HISS gives AlNaRbCsH6 in F-43m (-1% isotropic strain within the (001) plane) a calculated minimum direct energy gap of 4.197 eV.
SCAN predicts that Rh2LaP2 in I4/mmm has an electronic density of states near the Fermi level (within about 0.2 eV) of 0.690 states/eV per atom.
DFT-PBEsol predicts that ZnNiPtAg in I-4m2 (remark: without LO-TO splitting) has a maximum zone-center phonon frequency (no LO-TO splitting) of 222 1/cm.
DFT-PBEsol gives Mg2ZnO3 in I4/mmm (-0.8% uniaxial strain along [001]) a strain energy Es of 0.502 meV/atom and a uniaxial stress (tension positive) of -1.829 GPa.
DFT-PBEsol predicts that Si2CGe in Fmm2 (-2.4% [001] uniaxial strain, lateral dimensions fixed) (remark: without LO-TO splitting) has a maximum zone-center phonon frequency (no LO-TO splitting) of 703 1/cm.
MACE-MPA-0+D3(BJ) (machine-learned potential) gives CuLi4NBrCl in Imm2 a speed of sound (shear waves, polycrystal) of 2.637 km s⁻¹ and a Debye temperature from elastic wave velocities of 349.1 K.
DFT-PBEsol predicts that MgTl2SiSe4 in I-42m (+2% biaxial strain in the (001) plane) (remark: doubtful) has a ⟨ε∞⟩ of 8.981 and a directionally averaged long-wavelength refractive index of 2.997.
DFT (r2SCAN) predicts that ZnCd6Se7 in R3m (remark: without LO-TO splitting) has a maximum zone-center phonon frequency (no LO-TO splitting) of 224 1/cm.
SevenNet-l3i5 (machine-learned potential) predicts that Y2CrN in R-3m has a compression modulus of 55 GPa.
r2SCAN+SOC gives NiTa in P4/nmm (+1.5% isotropic strain within the (001) plane) a calculated bandgap of 0.00 eV.
r2SCAN+D3(BJ) predicts that Mg2GeO4 in Imma (+2% uniaxial strain along [001]) has a calculated bandgap of 3.83 eV. Experimentally, Mg2GeO4 (spinel, Fd-3m) has an optical gap of 5.1 eV (film, spectroscopic ellipsometry).
hybrid DFT (HSE06) predicts that Zn2SrP2 in P-3m1 has a calculated minimum direct energy gap of 1.812 eV. Experiment gives it a smallest direct gap of 1.89 eV (powder, diffuse reflectance).
DFT-PBEsol predicts that 2H-silicon carbide in P63mc (+2.4% isotropic strain within the (11-20) plane) has a volume of 10.8 Å³/atom. When unstrained SiC (P63mc) is measured, the volume is 10.34 Å³/atom (diffraction).
SevenNet-0 (machine-learned potential) gives HfSi4C5 in P3m1 (remark: doubtful: the cell is unstable against strain in DFT) a C44 of 44.58 GPa and an isotropic Poisson ratio (VRH) of 0.330.
optB88-vdW predicts that ordered Hf0.5Ti0.5Al in P4/mmm has an electronic density of states near the Fermi level (within about 0.2 eV) of 0.795 states/eV per atom, an avg. Fermi velocity vF of 4.196 10⁵ m/s, a G_VRH of 63.12 GPa, an E_VRH of 158.8 GPa, a C11 of 165.3 GPa and a C12 of 85.31 GPa.
LAK predicts that Co2MoTa in Cmmm has a formation energy per atom of 0.26 eV/atom.
r2SCAN+rVV10 predicts that VCoGa2 in P4/mmm has a formation energy per atom of -0.21 eV/atom.
DFT (r2SCAN) gives Zn2PdTi in F-43m a formation energy per atom of -0.42 eV/atom.
hybrid DFT (HSE06) gives CuAlCl4 (cuprous aluminum tetrachloride) in I-4 (remark: without LO-TO splitting) a maximum zone-center phonon frequency (no LO-TO splitting) of 478 1/cm.
revM11 predicts that BaSiS3 in C2/m (constrained to the BaSiSe3 lattice) has a calculated bandgap of 8.84 eV.
PBEsol+U+SOC gives double perovskite Ba2MnWO6 in Fm-3m (remark: not the ground state) a net magnetization of 0.50 Bohr magnetons per atom.
DFT (LDA) predicts that TiSi2-type Al2Ru has an energy relative to the I4/mmm phase of -32.17 meV/atom.
MGGAC predicts that In3Ga5Se5S3 in P3m1 (+1.5% biaxial strain in the (0001) plane, other dimensions held) has a calculated minimum direct energy gap of 1.763 eV.
HLE16 predicts that Ba3P2S8 (barium orthothiophosphate) in R-3m has an electron effective mass m* of 0.48 mₑ.
LAK predicts that Ca2PI in R-3m (remark: doubtful: it includes the strain energy of another functional's geometry) has a formation energy per atom of -1.62 eV/atom.
DFT (r2SCAN) predicts that Mo4Mn in R-3m (remark: not the ground state; without LO-TO splitting) has a maximum zone-center phonon frequency (no LO-TO splitting) of 236 1/cm.
HSE06+D3(BJ) gives OsOI2 in Immm a frequency of the lowest Γ-point optical mode (negative values denote imaginary frequencies) of 66.19 1/cm.
vdW-DF gives Zr3NbPd8 in C2/m an electronic density of states near the Fermi level (within about 0.4 eV) of 0.517 states/eV per atom.
hybrid DFT (HSE06) gives BeHg3S4 in I-42m a frequency of the lowest Γ-point optical mode (negative values denote imaginary frequencies) of 34.15 1/cm.
PET-MAD-S 1.6 (machine-learned potential) predicts that GaCuSSe in I212121 has a mean κ_lat (T = 300 K) of 5.412 W/(m K) and an isotropic average of the lattice thermal conductivity tensor at 300 K in the absence of isotopic disorder of 5.450 W/(m K).
hybrid DFT (HSE06) predicts that AgNa2AsSe4 in I-4 has a calculated bandgap of 1.62 eV.
DFT (r2SCAN) predicts that RuIrW2 in Cmmm has a speed of sound (shear waves, polycrystal) of 3.010 km s⁻¹ and a Debye temperature from elastic wave velocities of 406.5 K.